Relaxed structures from a DFT study of Bi on Sc's site in Sc2O3 (Ia-3)

They can include metastable forms and reference structures, such as a clean host or a free molecule. Learned potentials proposed many of the starting structures, and made any amorphous part.

A periodic cell (BiO96Sc63), relaxed in r2SCAN:
160
Lattice="-9.8336 -9.8336 0 -9.8336 0 -9.8336 0 -9.8336 -9.8336" pbc="T T T"
O -11.359 -11.194 -18.577
O -13.825 -13.373 -18.372
O -16.032 -15.686 -18.271
Sc -12.651 -14.764 -17.206
Sc -11.994 -9.805 -17.155
Sc -14.748 -12.293 -16.855
Sc -9.843 -7.353 -16.833
O -8.549 -8.892 -16.16
O -16.035 -13.816 -16.147
O -13.472 -10.77 -16.122
O -15.686 -18.27 -16.032
O -13.816 -16.148 -16.035
O -10.769 -11.224 -15.996
O -18.271 -16.032 -15.687
O -13.35 -13.46 -15.686
O -11.221 -8.538 -15.646
Sc -17.206 -12.65 -14.764
Sc -7.378 -7.725 -14.752
Sc -12.293 -16.854 -14.748
Sc -14.745 -14.745 -14.745
Sc -12.287 -11.941 -14.733
Sc -9.829 -9.833 -14.742
O -13.373 -18.372 -13.825
O -16.147 -16.035 -13.816
O -11.22 -13.456 -13.807
O -8.434 -11.123 -13.81
O -13.358 -8.541 -13.81
O -10.77 -16.122 -13.472
O -15.686 -13.35 -13.46
O -13.808 -11.22 -13.456
O -8.89 -8.436 -13.462
O -10.77 -6.305 -13.457
O -13.46 -15.686 -13.351
O -18.372 -13.825 -13.373
O -8.541 -13.811 -13.358
O -6.21 -8.896 -13.362
O -11.114 -10.769 -13.339
Sc -14.763 -17.206 -12.65
Sc -9.826 -12.289 -12.636
Sc -16.854 -14.748 -12.294
Sc -11.94 -14.732 -12.287
Sc -12.636 -9.827 -12.29
Sc -7.723 -9.833 -12.291
Sc -2.837 -9.824 -12.317
Sc -11.941 -4.914 -12.288
Sc -9.805 -17.154 -11.994
Sc -14.732 -12.287 -11.94
Sc -4.914 -12.288 -11.941
Sc -9.833 -7.374 -11.943
O -11.193 -18.576 -11.358
O -8.538 -15.646 -11.221
O -13.456 -13.808 -11.22
O -18.577 -11.358 -11.194
O -15.996 -10.769 -11.225
O -6.203 -10.776 -11.23
O -11.119 -8.889 -11.224
O -8.542 -5.856 -11.232
O -10.768 -13.338 -11.114
O -8.889 -11.224 -11.119
O -13.809 -8.434 -11.123
O -4.022 -8.445 -11.128
O -5.855 -6.307 -11.126
O -10.774 -3.504 -11.118
O -11.224 -15.996 -10.769
O -16.122 -13.471 -10.77
O -6.305 -13.456 -10.77
O -13.339 -11.114 -10.769
O -3.504 -11.118 -10.775
O -8.441 -8.546 -10.777
O -11.23 -6.203 -10.776
Sc -2.511 -7.672 -9.863
Sc -7.353 -16.833 -9.843
Sc -9.833 -14.741 -9.828
Sc -12.289 -12.636 -9.825
Sc -17.155 -11.994 -9.805
Sc -7.374 -11.942 -9.833
Sc -14.742 -9.828 -9.833
Sc -9.833 -9.833 -9.833
Sc -4.923 -9.837 -9.832
Sc -12.291 -7.723 -9.833
Sc -7.376 -7.03 -9.84
Sc -9.833 -4.924 -9.838
Sc -4.916 -4.916 -9.833
Sc -12.316 -2.837 -9.823
O -8.436 -13.462 -8.89
O -11.224 -11.119 -8.889
O -6.326 -8.551 -8.896
O -16.161 -8.548 -8.892
O -13.362 -6.211 -8.896
O -3.543 -6.194 -8.896
O -8.442 -3.667 -8.895
O -8.897 -6.327 -8.552
O -8.893 -16.161 -8.549
O -13.811 -13.358 -8.541
O -15.647 -11.22 -8.538
O -5.856 -11.232 -8.542
O -10.776 -8.441 -8.546
O -1.079 -8.32 -8.482
O -11.124 -13.809 -8.433
O -8.546 -10.776 -8.442
O -13.463 -8.89 -8.435
O -3.667 -8.895 -8.442
O -6.21 -5.857 -8.446
O -11.128 -4.023 -8.445
O -8.482 -1.08 -8.319
Sc -9.833 -12.291 -7.723
Sc -14.752 -7.378 -7.725
Sc -4.933 -7.378 -7.726
Sc -9.863 -2.511 -7.672
Sc -7.725 -14.752 -7.378
Sc -16.834 -9.842 -7.353
Sc -11.943 -9.832 -7.374
Sc -7.03 -9.839 -7.376
Sc -7.726 -4.933 -7.379
Sc -2.812 -4.917 -7.373
Sc -9.839 -7.376 -7.029
Sc -4.905 -2.459 -7.017
O -13.457 -10.77 -6.305
O -8.552 -8.896 -6.326
O -11.125 -5.855 -6.307
O -1.294 -5.843 -6.297
O -6.207 -3.98 -6.315
O -8.896 -13.362 -6.21
O -10.776 -11.229 -6.203
O -5.857 -8.445 -6.209
O -3.98 -6.315 -6.206
O -8.896 -3.543 -6.194
O -6.307 -11.125 -5.856
O -11.232 -8.542 -5.855
O -8.446 -6.21 -5.858
O -3.52 -3.63 -5.851
O -6.297 -1.294 -5.844
Sc -12.289 -11.941 -4.915
Sc -9.838 -9.832 -4.924
Sc -4.916 -9.833 -4.916
Sc -7.378 -7.725 -4.932
Sc -2.46 -7.016 -4.904
Sc -9.833 -4.916 -4.916
Sc -4.921 -4.921 -4.921
Sc 0 -4.917 -4.918
Sc -7.373 -2.812 -4.917
Sc -4.918 0 -4.917
O -8.445 -11.128 -4.023
O -6.315 -6.206 -3.98
O -1.396 -3.635 -3.982
O -8.895 -8.442 -3.667
O -5.85 -3.519 -3.631
O -3.982 -1.396 -3.636
O -11.117 -10.775 -3.505
O -6.194 -8.896 -3.543
O -3.631 -5.851 -3.52
Sc -9.823 -12.316 -2.838
Sc -4.917 -7.373 -2.811
Sc -7.672 -9.862 -2.511
Sc -7.016 -4.904 -2.46
O -3.636 -3.982 -1.396
O -5.843 -6.296 -1.294
O -8.319 -8.481 -1.079
Sc -4.917 -4.917 0
Bi -0.008 -0.009 -0.009

A periodic cell (BiO96Sc63, charge -2), relaxed in r2SCAN:
160
Lattice="-9.8336 -9.8336 0 -9.8336 0 -9.8336 0 -9.8336 -9.8336" pbc="T T T"
O -13.826 -13.371 -18.378
O -11.451 -11.236 -18.42
O -16.032 -15.692 -18.277
Sc -12.648 -14.746 -17.229
Sc -11.999 -9.763 -17.155
Sc -14.738 -12.297 -16.865
Sc -9.867 -7.376 -16.884
O -8.558 -8.89 -16.16
O -16.037 -13.816 -16.144
O -13.475 -10.767 -16.112
O -15.691 -18.278 -16.033
O -13.816 -16.146 -16.038
O -10.756 -11.229 -15.949
O -18.276 -16.034 -15.693
O -13.349 -13.459 -15.687
O -11.214 -8.532 -15.618
Sc -14.749 -9.84 -14.755
Sc -7.379 -7.723 -14.765
Sc -14.742 -19.663 -14.74
Sc -12.296 -16.866 -14.739
Sc -19.661 -14.74 -14.742
Sc -14.748 -14.749 -14.749
Sc -17.229 -12.648 -14.745
Sc -12.287 -11.936 -14.736
Sc -9.829 -9.83 -14.746
O -13.37 -18.379 -13.826
O -16.144 -16.038 -13.816
O -11.223 -13.453 -13.81
O -8.431 -11.125 -13.809
O -13.357 -8.541 -13.812
O -10.766 -16.113 -13.475
O -15.686 -13.351 -13.459
O -13.81 -11.224 -13.453
O -8.887 -8.433 -13.463
O -10.771 -6.309 -13.459
O -13.458 -15.688 -13.351
O -18.378 -13.826 -13.37
O -8.54 -13.814 -13.358
O -6.213 -8.899 -13.361
O -11.119 -10.767 -13.326
Sc -14.744 -17.23 -12.648
Sc -9.83 -12.29 -12.645
Sc -16.864 -14.739 -12.297
Sc -11.935 -14.736 -12.288
Sc -12.644 -9.832 -12.289
Sc -7.73 -9.835 -12.297
Sc -11.933 -4.932 -12.289
Sc -2.778 -9.905 -12.244
Sc -9.763 -17.156 -11.999
Sc -14.735 -12.288 -11.935
Sc -4.931 -12.289 -11.934
Sc -9.834 -7.383 -11.945
O -11.235 -18.42 -11.449
O -8.531 -15.619 -11.214
O -13.452 -13.811 -11.223
O -18.42 -11.448 -11.235
O -15.948 -10.756 -11.229
O -6.24 -10.777 -11.234
O -11.121 -8.904 -11.227
O -8.538 -5.881 -11.241
O -10.766 -13.326 -11.119
O -8.903 -11.228 -11.122
O -4.034 -8.468 -11.119
O -13.808 -8.432 -11.124
O -5.85 -6.311 -11.128
O -10.73 -3.631 -11.142
O -11.228 -15.949 -10.756
O -16.112 -13.475 -10.767
O -6.308 -13.46 -10.772
O -13.326 -11.12 -10.767
O -8.445 -8.555 -10.778
O -11.233 -6.242 -10.778
O -3.63 -11.143 -10.731
Sc -7.376 -16.885 -9.867
Sc -2.499 -7.642 -9.859
Sc -12.244 -2.781 -9.904
Sc -9.829 -14.747 -9.83
Sc -12.288 -12.646 -9.831
Sc -17.155 -12 -9.763
Sc -7.382 -11.945 -9.835
Sc -14.746 -9.83 -9.83
Sc -9.836 -9.838 -9.837
Sc -4.946 -9.83 -9.83
Sc -12.296 -7.732 -9.834
Sc -7.376 -7.031 -9.847
Sc -14.739 -4.91 -9.829
Sc -9.829 -4.947 -9.83
Sc -4.921 -4.916 -9.839
O -8.431 -13.464 -8.887
O -11.227 -11.123 -8.904
O -16.16 -8.559 -8.889
O -6.355 -8.547 -8.888
O -13.361 -6.215 -8.899
O -3.558 -6.185 -8.895
O -8.429 -3.713 -8.9
O -8.889 -16.16 -8.559
O -10.777 -8.447 -8.553
O -13.812 -13.358 -8.541
O -15.619 -11.215 -8.531
O -5.88 -11.242 -8.539
O -1.19 -8.259 -8.457
O -8.888 -6.356 -8.547
O -11.119 -4.035 -8.468
O -11.125 -13.809 -8.432
O -8.553 -10.779 -8.446
O -13.463 -8.888 -8.432
O -3.712 -8.901 -8.429
O -6.214 -5.857 -8.449
O -8.458 -1.191 -8.261
Sc -9.834 -12.298 -7.732
Sc -14.765 -7.381 -7.723
Sc -4.941 -7.382 -7.73
Sc -9.86 -2.501 -7.642
Sc -7.722 -14.766 -7.38
Sc -16.884 -9.867 -7.376
Sc -11.944 -9.835 -7.383
Sc -7.03 -9.847 -7.376
Sc -7.729 -4.942 -7.381
Sc -2.813 -4.925 -7.376
Sc -9.845 -7.377 -7.03
Sc -4.909 -2.458 -7.012
O -8.546 -8.889 -6.356
O -13.458 -10.772 -6.309
O -11.127 -5.851 -6.311
O -1.297 -5.838 -6.296
O -6.208 -3.987 -6.317
O -8.898 -13.362 -6.213
O -10.776 -11.234 -6.242
O -5.856 -8.449 -6.214
O -3.986 -6.318 -6.209
O -8.893 -3.559 -6.184
O -6.31 -11.128 -5.851
O -11.241 -8.539 -5.88
O -8.448 -6.215 -5.857
O -3.525 -3.638 -5.859
O -6.296 -1.298 -5.839
Sc -12.288 -11.935 -4.932
Sc -9.829 -9.831 -4.947
Sc -7.38 -7.73 -4.941
Sc -2.456 -7.012 -4.909
Sc -9.839 -4.922 -4.916
Sc -4.919 -4.921 -4.92
Sc -7.375 -2.813 -4.924
O -8.467 -11.12 -4.034
O -6.317 -6.209 -3.987
O -1.41 -3.623 -3.977
O -8.9 -8.43 -3.712
O -11.142 -10.731 -3.631
O -6.184 -8.893 -3.558
O -5.857 -3.527 -3.637
O -3.977 -1.411 -3.623
O -3.636 -5.86 -3.527
Sc -9.904 -12.244 -2.779
Sc -4.923 -7.376 -2.812
Sc -7.641 -9.859 -2.5
Sc -7.011 -4.91 -2.458
O -3.622 -3.979 -1.411
O -5.838 -6.297 -1.297
O -8.261 -8.459 -1.189
Bi -0.343 -0.343 -0.341

A periodic cell (BiO96Sc63, charge -1, atomic moments summing to 0.7 μB), relaxed in r2SCAN:
160
Lattice="-9.8336 -9.8336 0 -9.8336 0 -9.8336 0 -9.8336 -9.8336" pbc="T T T"
Sc -14.746 -14.748 -19.663
O -11.419 -11.223 -18.452
O -13.82 -13.369 -18.373
O -16.039 -15.695 -18.28
Sc -12.65 -14.755 -17.211
Sc -12.003 -9.782 -17.145
Sc -14.74 -12.292 -16.854
Sc -9.858 -7.374 -16.875
O -8.556 -8.892 -16.164
O -16.034 -13.814 -16.148
O -13.473 -10.768 -16.108
O -15.695 -18.28 -16.039
O -13.815 -16.148 -16.034
O -10.756 -11.227 -15.957
O -18.279 -16.04 -15.696
O -13.348 -13.458 -15.68
O -11.216 -8.527 -15.636
Sc -17.21 -12.65 -14.755
Sc -7.379 -7.723 -14.762
Sc -14.748 -19.663 -14.747
Sc -12.292 -16.854 -14.74
Sc -19.662 -14.747 -14.748
Sc -14.748 -14.748 -14.749
Sc -9.832 -14.746 -14.745
Sc -12.282 -11.933 -14.727
Sc -14.745 -9.832 -14.746
Sc -9.828 -9.827 -14.74
O -13.368 -18.373 -13.819
O -16.148 -16.034 -13.815
O -11.218 -13.449 -13.805
O -8.426 -11.116 -13.803
O -13.351 -8.535 -13.808
O -10.768 -16.109 -13.474
O -15.68 -13.348 -13.458
O -8.885 -8.429 -13.459
O -10.766 -6.303 -13.455
O -18.373 -13.82 -13.368
O -8.535 -13.809 -13.351
O -13.805 -11.218 -13.449
O -6.209 -8.893 -13.361
O -13.458 -15.681 -13.349
O -11.113 -10.759 -13.323
Sc -14.754 -17.211 -12.65
Sc -9.823 -12.281 -12.638
Sc -16.853 -14.74 -12.292
Sc -11.934 -14.727 -12.282
Sc -12.637 -9.824 -12.281
Sc -7.721 -9.827 -12.287
Sc -2.806 -9.839 -12.283
Sc -11.93 -4.911 -12.285
Sc -9.782 -17.145 -12.004
Sc -14.727 -12.282 -11.934
Sc -4.911 -12.284 -11.93
Sc -9.827 -7.372 -11.939
O -11.223 -18.451 -11.419
O -8.527 -15.636 -11.216
O -13.449 -13.805 -11.218
O -18.451 -11.418 -11.223
O -15.956 -10.756 -11.228
O -6.21 -10.772 -11.226
O -11.115 -8.888 -11.22
O -8.537 -5.859 -11.234
O -10.759 -13.323 -11.113
O -8.888 -11.22 -11.115
O -13.802 -8.426 -11.116
O -4.03 -8.448 -11.12
O -5.847 -6.304 -11.125
O -10.75 -3.543 -11.119
O -11.227 -15.957 -10.757
O -16.108 -13.474 -10.768
O -6.302 -13.454 -10.767
O -13.323 -11.114 -10.76
O -3.543 -11.12 -10.751
O -8.437 -8.543 -10.77
O -11.226 -6.211 -10.773
Sc -7.373 -16.875 -9.858
Sc -2.504 -7.645 -9.859
Sc -14.746 -14.745 -9.832
Sc -9.827 -14.74 -9.828
Sc -12.281 -12.638 -9.823
Sc -17.145 -12.004 -9.783
Sc -7.372 -11.939 -9.827
Sc -14.74 -9.828 -9.827
Sc -9.83 -9.83 -9.83
Sc -4.923 -9.828 -9.823
Sc -12.286 -7.722 -9.827
Sc -7.372 -7.02 -9.839
Sc -9.823 -4.924 -9.828
Sc -12.283 -2.807 -9.839
O -8.429 -13.459 -8.884
O -11.221 -11.115 -8.889
O -16.163 -8.556 -8.891
O -6.335 -8.542 -8.89
O -13.361 -6.21 -8.893
O -3.545 -6.18 -8.885
O -8.426 -3.691 -8.888
O -8.891 -16.163 -8.557
O -13.809 -13.351 -8.536
O -15.636 -11.216 -8.527
O -5.858 -11.234 -8.538
O -10.77 -8.438 -8.543
O -1.133 -8.32 -8.494
O -8.89 -6.336 -8.543
O -11.116 -13.803 -8.426
O -8.543 -10.771 -8.438
O -13.459 -8.885 -8.428
O -3.69 -8.888 -8.426
O -6.207 -5.851 -8.442
O -11.121 -4.03 -8.449
O -8.494 -1.134 -8.32
Sc -9.827 -12.287 -7.722
Sc -14.762 -7.379 -7.723
Sc -4.933 -7.371 -7.721
Sc -9.86 -2.505 -7.645
Sc -7.723 -14.762 -7.379
Sc -16.875 -9.859 -7.374
Sc -11.938 -9.827 -7.372
Sc -7.02 -9.838 -7.373
Sc -7.72 -4.933 -7.371
Sc -2.807 -4.91 -7.367
Sc -9.838 -7.372 -7.02
Sc -4.904 -2.455 -7.007
O -13.454 -10.767 -6.303
O -8.542 -8.89 -6.336
O -11.125 -5.848 -6.304
O -1.29 -5.843 -6.3
O -6.201 -3.979 -6.306
O -8.893 -13.361 -6.209
O -10.772 -11.226 -6.211
O -5.851 -8.442 -6.208
O -3.979 -6.306 -6.201
O -8.885 -3.545 -6.18
O -11.234 -8.538 -5.858
O -8.442 -6.208 -5.851
O -6.304 -11.125 -5.848
O -3.514 -3.625 -5.846
O -6.3 -1.29 -5.843
Sc -12.284 -11.93 -4.911
Sc -9.828 -9.824 -4.924
Sc -7.371 -7.721 -4.933
Sc -2.455 -7.007 -4.904
Sc -4.911 -4.911 -4.912
Sc -7.367 -2.807 -4.91
O -8.448 -11.121 -4.03
O -6.307 -6.201 -3.979
O -1.392 -3.622 -3.976
O -8.888 -8.426 -3.691
O -5.846 -3.515 -3.625
O -3.976 -1.392 -3.622
O -11.119 -10.75 -3.543
O -6.18 -8.885 -3.545
O -3.625 -5.847 -3.515
Sc -9.838 -12.283 -2.807
Sc -4.909 -7.367 -2.807
Sc -7.644 -9.86 -2.504
Sc -7.006 -4.904 -2.455
O -3.622 -3.977 -1.392
O -5.843 -6.301 -1.29
O -8.32 -8.495 -1.133
Bi -0.171 -0.17 -0.171

A periodic cell (BiO96Sc63, charge +1, atomic moments summing to 0.9 μB), relaxed in r2SCAN:
160
Lattice="-9.8336 -9.8336 0 -9.8336 0 -9.8336 0 -9.8336 -9.8336" pbc="T T T"
O -11.296 -11.155 -18.655
O -13.818 -13.364 -18.381
O -16.036 -15.684 -18.272
Sc -12.651 -14.756 -17.205
Sc -11.99 -9.816 -17.146
Sc -14.756 -12.296 -16.859
Sc -9.822 -7.348 -16.825
O -8.545 -8.894 -16.159
O -16.041 -13.813 -16.147
O -13.471 -10.771 -16.134
O -15.685 -18.271 -16.036
O -13.814 -16.147 -16.041
O -10.781 -11.23 -16.029
O -18.272 -16.036 -15.685
O -13.359 -13.462 -15.688
O -11.226 -8.54 -15.679
Sc -12.297 -16.858 -14.755
Sc -14.751 -14.751 -14.751
Sc -17.205 -12.65 -14.757
Sc -12.294 -11.948 -14.738
Sc -9.83 -9.84 -14.746
Sc -7.375 -7.727 -14.745
O -13.364 -18.38 -13.818
O -16.147 -16.04 -13.813
O -11.226 -13.461 -13.811
O -8.439 -11.124 -13.813
O -13.357 -8.542 -13.815
O -10.772 -16.133 -13.471
O -15.688 -13.358 -13.462
O -13.812 -11.226 -13.462
O -8.896 -8.443 -13.467
O -10.772 -6.309 -13.462
O -13.462 -15.688 -13.359
O -18.381 -13.818 -13.364
O -8.542 -13.815 -13.357
O -11.119 -10.772 -13.353
O -6.206 -8.895 -13.358
Sc -14.756 -17.205 -12.65
Sc -9.83 -12.292 -12.639
Sc -16.858 -14.755 -12.297
Sc -11.948 -14.736 -12.294
Sc -12.639 -9.83 -12.293
Sc -7.724 -9.834 -12.291
Sc -2.841 -9.846 -12.319
Sc -11.939 -4.922 -12.293
Sc -9.816 -17.145 -11.99
Sc -14.737 -12.294 -11.948
Sc -4.922 -12.292 -11.939
Sc -9.833 -7.377 -11.943
O -11.156 -18.654 -11.296
O -8.541 -15.678 -11.225
O -13.461 -13.811 -11.226
O -18.655 -11.295 -11.156
O -16.029 -10.781 -11.231
O -6.2 -10.771 -11.225
O -11.122 -8.891 -11.227
O -8.543 -5.855 -11.229
O -10.772 -13.352 -11.119
O -8.892 -11.226 -11.122
O -13.812 -8.439 -11.124
O -3.989 -8.442 -11.127
O -5.852 -6.31 -11.126
O -10.773 -3.508 -11.123
O -11.23 -16.029 -10.782
O -16.134 -13.471 -10.772
O -6.309 -13.461 -10.772
O -13.353 -11.119 -10.773
O -3.509 -11.123 -10.773
O -8.441 -8.545 -10.776
O -11.225 -6.2 -10.772
Sc -2.522 -7.678 -9.852
Sc -7.349 -16.825 -9.823
Sc -9.84 -14.746 -9.829
Sc -12.293 -12.639 -9.829
Sc -17.146 -11.989 -9.816
Sc -7.377 -11.943 -9.833
Sc -14.746 -9.829 -9.84
Sc -9.834 -9.833 -9.834
Sc -4.921 -9.838 -9.827
Sc -12.291 -7.724 -9.835
Sc -7.375 -7.028 -9.839
Sc -9.827 -4.921 -9.838
Sc -4.917 -4.917 -9.834
Sc -12.318 -2.841 -9.845
O -8.443 -13.467 -8.896
O -11.227 -11.121 -8.891
O -16.159 -8.544 -8.894
O -6.315 -8.548 -8.895
O -13.359 -6.206 -8.896
O -3.534 -6.196 -8.896
O -8.437 -3.637 -8.886
O -8.895 -16.159 -8.544
O -13.816 -13.357 -8.542
O -15.679 -11.225 -8.541
O -5.856 -11.228 -8.543
O -10.776 -8.44 -8.545
O -1.012 -8.371 -8.512
O -8.895 -6.315 -8.549
O -11.125 -13.812 -8.439
O -8.545 -10.776 -8.441
O -13.468 -8.895 -8.442
O -3.638 -8.886 -8.437
O -6.206 -5.856 -8.442
O -11.127 -3.989 -8.442
O -8.512 -1.013 -8.372
Sc -9.835 -12.29 -7.724
Sc -14.745 -7.375 -7.728
Sc -4.931 -7.373 -7.72
Sc -9.852 -2.522 -7.678
Sc -7.728 -14.745 -7.375
Sc -11.943 -9.832 -7.377
Sc -7.029 -9.837 -7.375
Sc -7.72 -4.93 -7.374
Sc -2.81 -4.912 -7.371
Sc -16.826 -9.821 -7.348
Sc -9.838 -7.375 -7.028
Sc -4.912 -2.462 -7.018
O -13.462 -10.772 -6.309
O -8.548 -8.894 -6.314
O -11.126 -5.852 -6.311
O -1.287 -5.849 -6.304
O -6.206 -3.979 -6.308
O -8.896 -13.358 -6.206
O -10.772 -11.224 -6.2
O -5.856 -8.441 -6.206
O -3.98 -6.308 -6.206
O -8.896 -3.534 -6.196
O -6.31 -11.125 -5.853
O -11.229 -8.543 -5.855
O -8.442 -6.206 -5.856
O -3.521 -3.626 -5.854
O -6.304 -1.287 -5.85
Sc -12.293 -11.939 -4.923
Sc -9.838 -9.827 -4.921
Sc -4.917 -9.833 -4.917
Sc -7.373 -7.719 -4.93
Sc -2.463 -7.017 -4.912
Sc -9.834 -4.917 -4.917
Sc -4.917 -4.916 -4.917
Sc 0 -4.917 -4.917
Sc -7.371 -2.809 -4.912
Sc -4.917 0 -4.917
O -8.442 -11.127 -3.989
O -6.308 -6.205 -3.979
O -1.395 -3.631 -3.983
O -8.886 -8.437 -3.638
O -5.854 -3.52 -3.627
O -3.984 -1.395 -3.632
O -11.123 -10.773 -3.509
O -6.196 -8.895 -3.534
O -3.627 -5.854 -3.521
Sc -9.846 -12.318 -2.842
Sc -4.912 -7.371 -2.809
Sc -7.678 -9.851 -2.522
Sc -7.017 -4.911 -2.463
O -3.632 -3.983 -1.395
O -5.849 -6.303 -1.287
O -8.371 -8.512 -1.012
Sc -4.917 -4.917 0
Bi -0.001 0 -0.001

A periodic cell (BiO48Sc31, charge +2), relaxed in HSE06 with forces of up to 0.20 eV/Å left:
80
Lattice="0 0 -9.8336 0 9.8336 0 9.8336 0 0" pbc="T T T"
Bi 0 0.004 -9.832
Sc 2.491 2.842 -9.802
Sc 2.529 7.686 -9.828
O 3.533 1.297 -8.893
O 6.304 3.634 -8.896
O 1.387 6.223 -8.882
O 8.458 8.558 -8.933
O 8.927 1.375 -8.562
O 0.941 3.534 -8.538
O 5.851 6.309 -8.55
O 3.955 8.444 -8.54
O 1.272 8.927 -8.462
O 6.222 0.954 -8.447
O 3.627 3.983 -8.443
O 8.537 5.879 -8.447
Sc 4.919 2.469 -7.717
Sc 9.825 7.304 -7.687
Sc 2.117 4.92 -7.366
Sc 7.018 4.926 -7.367
Sc 2.841 0.033 -7.344
Sc 7.686 0.008 -7.308
Sc 0.033 2.493 -6.993
Sc 4.905 7.363 -7.02
O 1.297 0.942 -6.302
O 8.548 3.98 -6.312
O 3.621 5.861 -6.302
O 6.199 8.893 -6.309
O 3.982 1.392 -6.207
O 5.859 3.534 -6.213
O 0.939 6.305 -6.201
O 8.877 8.444 -6.226
O 8.444 1.296 -5.881
O 1.392 3.628 -5.853
O 6.299 6.21 -5.864
O 3.523 8.549 -5.856
Sc 4.916 -0.001 -4.919
Sc 2.468 2.118 -4.915
Sc 7.362 2.815 -4.929
Sc 4.916 4.917 -4.919
Sc 9.832 4.917 -4.919
Sc 2.469 7.02 -4.91
Sc 7.363 7.714 -4.923
Sc -0.001 9.832 -4.92
O 6.308 1.286 -3.983
O 3.533 3.622 -3.976
O 8.439 6.204 -3.985
O 1.388 8.538 -3.957
O 0.952 1.388 -3.613
O 8.893 3.527 -3.636
O 3.971 6.299 -3.626
O 5.85 8.44 -3.632
O 3.634 0.94 -3.531
O 6.209 3.972 -3.536
O 1.285 5.852 -3.527
O 8.534 8.891 -3.535
Sc 4.925 2.469 -2.816
Sc 9.799 7.339 -2.848
Sc 2.814 4.906 -2.473
Sc 7.713 4.913 -2.472
Sc 2.148 9.826 -2.533
Sc 6.987 9.8 -2.496
Sc 0.007 2.529 -2.149
Sc 4.912 7.364 -2.122
O 8.557 0.904 -1.377
O 1.295 3.955 -1.391
O 6.203 5.85 -1.396
O 3.609 8.878 -1.392
O 5.878 1.389 -1.297
O 3.979 3.524 -1.286
O 8.89 6.301 -1.301
O 0.903 8.46 -1.277
O 8.443 3.61 -0.958
O 1.373 1.273 -0.908
O 3.526 6.199 -0.943
O 6.299 8.535 -0.945
Sc 4.915 0 -0.003
Sc 7.304 2.148 -0.009
Sc 4.916 4.917 -0.002
Sc 9.831 4.915 -0.002
Sc 7.338 6.987 -0.036

A periodic cell (BiO48Sc31, charge +1, net moment 1 μB), relaxed in HSE06:
80
Lattice="0 0 -9.8336 0 9.8336 0 9.8336 0 0" pbc="T T T"
Sc 2.484 2.838 -9.828
Sc 2.519 7.676 -9.821
O 3.512 1.29 -8.893
O 6.293 3.634 -8.896
O 1.39 6.193 -8.884
O 8.384 8.515 -8.828
O 8.825 1.448 -8.518
O 0.942 3.513 -8.546
O 5.85 6.299 -8.543
O 3.986 8.441 -8.541
O 6.192 0.951 -8.445
O 3.626 3.978 -8.448
O 8.537 5.846 -8.444
O 1.317 8.826 -8.388
Sc 4.908 2.461 -7.722
Sc 9.817 7.313 -7.68
Sc 2.837 0.007 -7.351
Sc 2.113 4.909 -7.375
Sc 7.014 4.917 -7.369
Sc 7.675 0.015 -7.316
Sc 0.007 2.485 -6.998
Sc 4.915 7.366 -7.019
O 1.289 0.942 -6.323
O 8.539 3.983 -6.301
O 3.624 5.855 -6.308
O 6.197 8.893 -6.297
O 3.977 1.388 -6.209
O 5.854 3.528 -6.211
O 0.939 6.294 -6.201
O 8.881 8.442 -6.196
O 1.387 3.627 -5.858
O 6.304 6.209 -5.857
O 3.533 8.54 -5.853
O 8.441 1.295 -5.85
Sc 4.916 0 -4.92
Sc 9.832 0 -4.919
Sc 2.46 2.114 -4.927
Sc 7.365 2.817 -4.919
Sc -0.001 4.916 -4.919
Sc 4.915 4.917 -4.92
Sc 2.467 7.015 -4.919
Sc 7.372 7.72 -4.911
O 6.298 1.293 -3.985
O 3.527 3.625 -3.981
O 8.444 6.206 -3.981
O 1.391 8.538 -3.989
O 0.95 1.391 -3.643
O 8.892 3.539 -3.638
O 3.977 6.305 -3.627
O 5.854 8.445 -3.63
O 3.634 0.94 -3.542
O 6.208 3.978 -3.531
O 1.292 5.851 -3.537
O 8.543 8.89 -3.515
Sc 4.915 2.467 -2.82
Sc 9.824 7.348 -2.839
Sc 2.816 4.916 -2.47
Sc 7.719 4.924 -2.463
Sc 2.155 9.818 -2.523
Sc 6.995 9.825 -2.487
Sc 0.014 2.52 -2.159
Sc 4.923 7.373 -2.116
O 8.514 1.008 -1.451
O 1.294 3.986 -1.394
O 6.205 5.854 -1.391
O 3.639 8.882 -1.393
O 5.845 1.392 -1.298
O 3.982 3.534 -1.296
O 8.889 6.321 -1.292
O 1.007 8.385 -1.32
O 1.447 1.318 -1.01
O 8.441 3.64 -0.954
O 3.538 6.198 -0.943
O 6.32 8.544 -0.945
Sc 4.916 -0.001 -0.002
Sc 7.313 2.156 -0.017
Sc 4.915 4.917 -0.002
Sc 9.832 4.917 -0.002
Sc 7.348 6.996 -0.011
Bi 9.831 9.833 -0.003
